Calculations on Sr7ClF13 [P-6, no. 174] with r2SCAN yield a theoretical Eg of 7.08 eV.
With r2SCAN+rVV10, we obtain for RbAlSiTe4 [I222] a theoretical Eg of 1.28 eV.
With GW (G0W0 from r2SCAN), we obtain for CdGe(PO4)2 [C2/m, no. 12] a theoretical Eg of 6.08 eV.
Calculations on Li2PdF4 [C2/m, no. 12] with HSE06 yield a theoretical Eg of 2.71 eV.
With PBE, we obtain for KI4 [P4/mcc, no. 124] a theoretical Eg of 0.00 eV.
Calculations on Ga3S4 [Pnnm] with DD-RSH-CAM with spin-orbit coupling yield a theoretical Eg of 3.14 eV.
With HSE06, we obtain for KBeAs [C2/m] a theoretical Eg of 2.13 eV.
Experiment gives GaAlO3 (alloy, R-3c) a band gap of 6.45 eV (film, XPS energy-loss onset). Calculations on GaAlO3 [Pnma] with r2SCAN yield a theoretical Eg of 3.59 eV.
With HSE06, we obtain for Pr4Sc5Rh7O24 [P21, no. 4] (remark: 4f levels left out) a theoretical Eg of 2.67 eV.
With HSE06, we obtain for Sr2SmTaO6 [P21/c, no. 14] (remark: 4f levels left out) a theoretical Eg of 5.37 eV.
Experimentally, PtO (phase not stated) has a band gap of 1.3 eV (anodic passive film on the metal). With PBE, we obtain for PtO [P42/mmc] a theoretical Eg of 0.00 eV.
In the lab, LaPtIn (P-62m) shows a band gap of 0 eV (a metal, no gap). Calculations on LaPtIn [P-62m, no. 189] with r2SCAN yield a theoretical Eg of 0.00 eV.
Calculations on CaHF [F-43m, no. 216] with r2SCAN yield a theoretical Eg of 5.15 eV.
Calculations on Cu2CdGeTe4 [I-42m, no. 121] with r2SCAN yield a theoretical Eg of 0.16 eV.
Experimentally, MnS2 (Pa-3) has a band gap of 2.0 eV (approximate value quoted from Zhou et al.). With HSE06, we obtain for MnS2 [Pnnm] a theoretical Eg of 0.97 eV.
With HSE06, we obtain for VSbO4 [I41/amd, no. 141] a theoretical Eg of 2.30 eV.
Calculations on LiZn2InS4 [I-42m] with HSE06 yield a theoretical Eg of 3.22 eV.
Calculations on LiCuSnSe3 [Cm, no. 8] with HSE06 yield a theoretical Eg of 0.89 eV.
With r2SCAN, we obtain for YZn2Al6P8 [R-3m, no. 166] a theoretical Eg of 0.00 eV.
Calculations on CuAlO2 [Fd-3m, no. 227] with HSE06 yield a theoretical Eg of 1.74 eV.
Experiment gives BaCd2As2 (CaAl2Si2-type trigonal, P-3m1) a band gap of 0.4 eV (ceramic, four-probe electrical resistivity versus temperature). With HSE06, we obtain for BaCd2As2 [P-3m1, no. 164] a theoretical Eg of 0.73 eV.
Calculations on Sc2Se2S [R-3m] with r2SCAN+rVV10 yield a theoretical Eg of 1.36 eV.
Calculations on NaAsF6 [Fm-3m, no. 225] with HSE06 yield a theoretical Eg of 8.11 eV.
Calculations on BiAsSe3 [R3m, no. 160] with HSE06 yield a theoretical Eg of 0.77 eV.
Calculations on Hg2Zn2(SO4)3 [C2/c, no. 15] with HSE06 yield a theoretical Eg of 4.00 eV.
Experimentally, SnI2 (C2/m) has a band gap of 2.4 eV. Calculations on SnI2 [C2/m, no. 12] with HSE06 yield a theoretical Eg of 1.97 eV.
With HSE06, we obtain for Ba2ZnAs2 [Ibam] a theoretical Eg of 1.21 eV.
With HSE06, we obtain for CaSb2Te4 [R-3m] a theoretical Eg of 0.78 eV.
Calculations on TlBaSe2 [I-42m, no. 121] with HSE06 yield a theoretical Eg of 1.85 eV.
Calculations on Ba2YAuO6 [Fm-3m] with HSE06 yield a theoretical Eg of 3.39 eV.
With HSE06, we obtain for CsPO3 [P21/c, no. 14] a theoretical Eg of 7.29 eV.
When NaBiW2O8 (alloy, I41/a) is measured, the band gap is 3.6 eV (10 K, optical transmission). With HSE06, we obtain for scheelite-type NaBiW2O8 [I-4, no. 82] a theoretical Eg of 4.15 eV.